DFT results

indium scandium oxide InSc₃O₆ (#148) by hybrid DFT (HSE06) -> computed smallest direct gap 5.952 eV
TlSrFCl₂ (#11) by hybrid DFT (HSE06) -> computed smallest direct gap 5.310 eV
Sr-Ni-Au-Zn compound SrNiAuZn₂ (#63) by AM05 -> computed band gap 0.00 eV
Li-Rh-Pd-Zn compound LiRhPdZn (#216) by r2SCAN+rVV10 -> formation energy -0.37 eV per atom
Ba2HfPtO6 (Fm-3m) by r2SCAN+D3(BJ)-ATM -> computed band gap 2.14 eV
La2Au4Zn3Cd (C222) by r2SCAN+D3(BJ)-ATM -> density of states within about 0.4 eV of the Fermi level 0.507 states/eV per atom, energy of mixing from LaAu2Zn2 and LaAu2Cd2 in the I4/mmm structure 9.968 meV/atom
InAl₄Sb₄P (#8) by DFT-PBEsol -> formation energy -0.16 eV per atom
lutetium scandium gold oxide LuScAu₂O₆ (#10), +1.5% isotropic strain within the (100) plane by DFT-PBEsol -> energy relative to the unstrained cell 6.310 meV/atom, mean in-plane stress, positive in tension 4.994 GPa
Ba-Zn-Cu-Al compound Ba₂ZnCuAl₆ (#166) by rev-vdW-DF2 (remark: doubtful: it includes the strain energy of another functional's geometry) -> formation energy -0.13 eV per atom
TaSi2 (Fddd), +4.5% shear strain between [100] and [001] by DFT (r2SCAN) -> density of states within about 0.2 eV of the Fermi level 0.247 states/eV per atom, energy relative to the unstrained cell 13.88 meV/atom, shear stress 6.684 GPa
Fe-Co-Zn compound Fe₂CoZn (#99) by hybrid DFT (HSE06) -> computed band gap 0.00 eV
LaPbSbO₆ (#149), +2% biaxial strain in (112̄0), no Poisson relaxation by hybrid DFT (HSE06) -> computed band gap 3.49 eV
yttrium silver selenide YAgSe₂ (#12) by DFT-PBEsol -> static dielectric constant 15.3
Mg-Au-In compound MgAuIn (#216) by SOGGA -> elastic constant C44 22.80 GPa, Drude plasma energy (mean over directions) 7.599 eV, resistivity times mean free path, ρλ (mean over directions) 9.837 10⁻¹⁶ Ω m², Poisson's ratio (Hill average) 0.367, longitudinal speed of sound in a polycrystal 3.520 km/s, transverse speed of sound in a polycrystal 1.615 km/s
cadmium monosulfide (#160) by DFT (r2SCAN) -> static dielectric constant 9.0 [experimental value: CdS (P63mc): static permittivity 9.53 (compressional-mode transducer orientation)]
1T-tantalum disulphide by HSE06+D3(BJ) (remark: without LO-TO splitting) -> highest zone-center phonon frequency 400 cm⁻¹ [experimental value: TaS2 (2H, P63/mmc): highest zone-centre phonon 400 cm⁻¹ (Raman spectroscopy)]
yttrium chromium fluoride YCrF₆ (#148), -4.5% biaxial strain in (0001), no Poisson relaxation by r2SCAN+rVV10 -> net magnetic moment 0.38 μB per atom
Y-Ru-Ga compound Y₂Ru₂Ga (#71) by hybrid DFT (HSE06) -> computed band gap 0.00 eV
Pd-Ni compound PdNi₄ (#87) by PBEsol+SOC -> net magnetic moment 0.58 μB per atom
La-Hg-Al compound LaHg₃Al (#107), +1% biaxial strain in (001), no Poisson relaxation by DFT-PBEsol -> computed band gap 0.00 eV
disilver oxide (#74) by DFT (r2SCAN) -> computed band gap 0.28 eV [experimental value: Ag2O (Pn-3m): optical gap 1.34 eV (roughly, from a Tauc plot that assumes an indirect gap, at an unstated temperature, by diffuse reflectance, on a powder)]
NbRhAu (I4mm) by DFT-PBEsol -> density of states within about 0.2 eV of the Fermi level 0.651 states/eV per atom, mean Fermi velocity 3.423 10⁵ m/s, Drude plasma energy (mean over directions) 4.052 eV, Drude plasma energy (in the basal plane) 4.203 eV, Drude plasma energy (along c) 3.732 eV, resistivity times mean free path, ρλ (mean over directions) 12.96 10⁻¹⁶ Ω m²
Sr₂Pd₂Mn₂SiGe₃ (#5) by DFT-PBEsol -> density 6.610 g/cm³, mean distance to the nearest neighbour 2.606 Å, lattice constant a 5.993 Å, lattice constant b 10.42 Å, lattice constant c 5.985 Å, β of the conventional cell 90.18 °
Pb5Se7 (C2/m), on the lattice of Sn5Se7 by SevenNet-l3i5 (machine-learned potential) -> lowest optical phonon at the zone centre (negative if imaginary) -31.39 cm⁻¹
BeZnCd₂SeTe₃ (#38) by DFT (r2SCAN) -> hole mass (harmonic mean over directions) 0.255 m_e, highest zone-centre vibration of the computed cell 433.7 cm⁻¹, energy of mixing from BeZn3SeTe3 and BeCd3SeTe3 in the Amm2 structure 10.35 meV/atom
Ru-Al compound Ru₇Al (#225) by hybrid DFT (HSE06) -> formation energy 0.05 eV per atom
Ca-Mg-Ag compound Ca₃MgAg₂ (#123) by DFT-PBEsol (remark: without LO-TO splitting) -> highest zone-center phonon frequency 198 cm⁻¹
barium aluminum hydride BaAl₂H₂ (#164) by DFT-PBEsol -> formation energy -0.38 eV per atom
Sc2AuIn (P4/mmm) by BLYP -> formation energy -0.65 eV per atom
Pd-Pt-Al compound Pd₂Pt₂Al (#12) by EAM (force field) -> volume 14.8 Å³ per atom
B-divanadium pentoxide (#15), +1.5% isotropic strain within the (010) plane by DFT-PBEsol -> lowest optical phonon at the zone centre (negative if imaginary) 98.10 cm⁻¹, mean electronic relative permittivity 8.976, long-wavelength refractive index (mean over directions) 2.996 [experimental value: unstrained V2O5 (Pmmn): electronic permittivity 4, refractive index 2.42]
Zr-Pd compound ZrPd₃ (#221) by WC -> formation energy -0.84 eV per atom [experimental value: ZrPd3 (P63/mmc): formation enthalpy -338 kJ/mol, or -0.875 eV per atom]